1. SnFe$_{3}$ (space group Fm-3m, No. 225): DFT-PBEsol single-crystal elastic constant C12 163.3 GPa, single-crystal elastic constant C44 112.7 GPa, largest atomic spin magnetic moment 2.587 Bohr magnetons, isotropic Poisson ratio (VRH) 0.367; vs experimental value: SnFe3 (P63/mmc): ordered moment = 2.2 μB (for Fe, saturation magnetisation)